{"formula": "monoclinic Ga2Al2AsSb3", "sg": "Pm", "case": "on the lattice of Ga2Al2PSb3", "xc": "DFT-PBEsol", "mean distance to the closest neighbouring atom [Å]": 2.543, "mean bond length between the As site and its 4 nearest neighbours [Å]": 2.487}
{"formula": "trigonal NbSSe", "sg": "P-3m1", "case": "P-3m1 order with 15% unlike pairs", "xc": "GFN1-xTB (tight binding)", "density of electronic states g(E) within roughly 0.4 eV on either side of the Fermi level [states/eV per atom]": 1.046, "E_rel (reference: P-6m2 ordering, 30% unlike pairs) [meV/atom]": -4.623}
{"formula": "orthorhombic ordered TiGe0.5Si1.5", "sg": "C222", "case": "-0.75% uniaxial strain along [001]", "xc": "DFT-PBE", "remark": "doubtful: the average over energy may be far from the value at the Fermi level itself, and can even change the other way", "density of electronic states g(E) within roughly 0.4 eV on either side of the Fermi level [states/eV per atom]": 0.358}
{"formula": "tetragonal BiAlSb2", "sg": "P-4m2", "xc": "revPBE", "remark": "doubtful: the cell is unstable against strain in DFT", "stiffness matrix element C11 [GPa]": 45.43, "stiffness matrix element C12 [GPa]": 23.37, "stiffness matrix element C13 [GPa]": 31.54, "stiffness matrix element C33 [GPa]": 56.52, "stiffness matrix element C44 [GPa]": -15.44}
{"formula": "antiperovskite tetracobalt nitride", "case": "+0.8% uniaxial strain along [111]", "experimental value": "Co4N (Pm-3m): ordered moment 1.48 μB (film, for Co, 300 K, XMCD)", "xc": "DFT (LDA)", "density of electronic states g(E) within roughly 0.2 eV on either side of the Fermi level [states/eV per atom]": 1.393, "spin polarization around the Fermi energy [%]": -72.99, "maximum spin magnetic moment on a single atom [Bohr magnetons]": 1.848}
{"formula": "Nb2AlC MAX phase", "case": "+1.5% biaxial strain in the (0001) plane", "xc": "DFT-PBE", "V/N [Å3/atom]": 14.9}
{"formula": "tetragonal HfMo2WN2", "sg": "P4mm", "xc": "DFT-PBEsol", "c-axis resistivity–mean free path product [10⁻¹⁶ Ω m²]": 28.45}
{"formula": "FePd", "sg": "Pm-3m", "experimental value": "FePd (CuAu type, P4/mmm): ordered moment 2.9 μB (for Fe, ordered state)", "xc": "DFT-r2SCAN", "remark": "not the ground state", "density of electronic states g(E) within roughly 0.2 eV on either side of the Fermi level [states/eV per atom]": 1.051, "average v_F [10⁵ m/s]": 3.366, "spin polarization around the Fermi energy [%]": -75.80, "maximum spin magnetic moment on a single atom [Bohr magnetons]": 3.337}
{"formula": "tetragonal BaIn2Si2", "sg": "P4mm", "xc": "PET-OMat-S (machine-learned potential)", "remark": "without LO-TO splitting", "highest-frequency Γ mode without LO–TO splitting [cm^-1]": 266}
{"formula": "NiAs-type PtSn", "sg": "P6_3/mmc", "experimental value": "density 13.18 g/cm³ (niggliite, nickeline group), a = 4.111, c = 5.446 Å (niggliite)", "xc": "DFT-PBEsol", "density [g cm⁻³]": 13.01, "mean distance to the closest neighbouring atom [Å]": 2.731, "length of lattice vector a [Å]": 4.124, "unit-cell edge length c [Å]": 5.441, "mean bond length between the Sn site and its 6 nearest neighbours [Å]": 2.742}
{"formula": "rock-salt CaSe", "sg": "Fm-3m", "experimental value": "highest zone-centre phonon 168 cm⁻¹ (single crystal, infrared reflection)", "xc": "DFT (LDA)", "remark": "without LO-TO splitting", "highest-frequency Γ mode without LO–TO splitting [cm^-1]": 192}
{"formula": "trigonal Bi2SbTe3", "sg": "P3m1", "case": "+1% biaxial strain in the (0001) plane", "xc": "PBE0@PBE", "remark": "doubtful: the step to a band edge, which was taken from another method's bands, may not hold here", "theoretical smallest direct gap [eV]": 0.531}
{"formula": "rhombohedral Zn3InAlO6", "sg": "R3m", "case": "-1% uniaxial strain along [0001]", "xc": "DFT-PBEsol", "V/N [Å3/atom]": 11.4}
{"formula": "bulk Janus 3R-MoSSe", "case": "-2% uniaxial strain along [11-20]", "xc": "PBE+D3(BJ)", "total (electronic + ionic) dielectric constant": 14.3}
{"formula": "CrFeNi2P2", "sg": "P-62m", "xc": "PET-OMat-S (machine-learned potential)", "V/N [Å3/atom]": 11.2}
{"formula": "Mg3CdO4", "sg": "Pm-3m", "case": "-1.5% biaxial strain in the (111) plane", "xc": "MACE-MPA-0+D3(BJ) (machine-learned potential)", "V/N [Å3/atom]": 10.4}
{"formula": "rhombohedral ordered AgBr0.5I0.5", "sg": "R3m", "xc": "PET-OMat-S (machine-learned potential)", "E_form [eV/atom]": -0.42}
{"formula": "orthorhombic LaCr2B6", "sg": "Immm", "xc": "DFT-r2SCAN", "E_form [eV/atom]": -0.50}
{"formula": "CdZn3Se4", "sg": "Pmm2", "case": "+3.6% biaxial strain in the (100) plane", "experimental value": "CdZn3Se4 (alloy, F-43m): band gap 2.46 eV (film, 15 K, photoluminescence)", "xc": "revPBE+D3(BJ)", "theoretical bandgap energy [eV]": 0.63}
{"formula": "HfWO5", "sg": "I4mm", "xc": "PET-MAD-S 1.6 (machine-learned potential)", "remark": "without LO-TO splitting", "highest-frequency Γ mode without LO–TO splitting [cm^-1]": 1036}
{"formula": "monoclinic PtNi3Ge4", "sg": "Pm", "case": "+0.5% biaxial strain in the (100) plane", "xc": "DFT-PBE", "maximum distance from Pt to its first-shell neighbors [Å]": 2.936, "lattice strain Δd/d_0 of the (100) planes [%]": -0.505}
{"formula": "tetragonal CaCrF4", "sg": "I4/mcm", "case": "spins alternating (101) planes", "xc": "DFT-PBEsol", "maximum spin magnetic moment on a single atom [Bohr magnetons]": 2.975, "ΔE vs. ferromagnetic start [meV per Cr atom]": -1.42}
{"formula": "wurtzite gallium(III) nitride", "experimental value": "band gap 3.5 eV (bulk)", "xc": "HSE06@PBE", "theoretical bandgap energy [eV]": 3.21}
{"formula": "Hf2ZrS6", "case": "two-dimensional structure", "xc": "HSEsol", "theoretical bandgap energy [eV]": 1.87}